According to rMS-RPBEl, trigonal strontium calcium copper arsenide SrCaCu2As2 [P-3m1] (remark: doubtful: it includes the strain energy of another functional's geometry) has a formation energy from the elements of -0.79 eV atom⁻¹.

According to optB88-vdW, monoclinic Al3Ga3Sb2PAs3 [Cm] (remark: doubtful) has a CBM effective mass of 0.21 m0.

At the LDA level, monoclinic C2H12B2N2 [P2_1/c] shows a directional harmonic mean hole mass ⟨1/mh*⟩⁻¹ of 1.903 m0.

At the BLYP level, orthorhombic intermetallic Mn3CuAl4 [Pmmm] ((001) in-plane biaxial strain of +1.2%) shows a total magnetic moment per atom of 0.65 Bohr magnetons per atom.

At the HSE06+D3 level, hcp Kr [P6_3/mmc] (under an applied pressure of 1.5 GPa) shows a computed energy band gap of 8.80 eV. Measurements on Kr (Fm-3m) at ambient pressure find a band gap of 11.59 eV.

At the r²SCAN level, rhombohedral BeCd4STe4 [R3m] shows a GH of 16.33 GPa, an E_Hill of 43.74 GPa, a second-order elastic constant C11 of 67.49 GPa, a second-order elastic constant C12 of 32.48 GPa and a second-order elastic constant C13 of 31.14 GPa.

According to r²SCAN, orthorhombic intermetallic YbRuIn2 [Cmcm] (lattice parameters set to YbNiIn2 values) has a mean nearest-neighbour distance of 2.754 Å and an average distance from the Ru site to its 9 nearest neighbors of 2.822 Å.

According to PBEsol, tetragonal SiS2 [I-42d] (under an applied pressure of 6 GPa) has a cell volume per atom of 18.4 Å³ per atom. Experiment gives SiS2 (I-42d) at ambient pressure a volume of 21.34 Å³/atom (diffraction).

According to r²SCAN, TaAuGa2 [P4/mmm] has a second-order elastic constant C13 of 120.5 GPa, a second-order elastic constant C33 of 218.3 GPa, a second-order elastic constant C44 of 42.97 GPa, a ν_VRH of 0.367, a polycrystalline longitudinal sound velocity of 4.081 km/s and a vt (polycrystal) of 1.869 km/s.

At the r²SCAN+D3(BJ) level, orthorhombic Cl [Cmce] (under an applied pressure of 3 GPa) (remark: doubtful) shows a directional harmonic mean hole mass ⟨1/mh*⟩⁻¹ of 3.070 m0.

At the r²SCAN level, rhombohedral Al4InN2P3 [R3m] shows a formation energy from the elements of -0.64 eV atom⁻¹.

According to optB88-vdW, tetragonal yttrium cobalt oxide Y2Co2O5 [P4_2/m] (remark: doubtful: it includes the strain energy of another functional's geometry) has a formation energy from the elements of -2.72 eV atom⁻¹.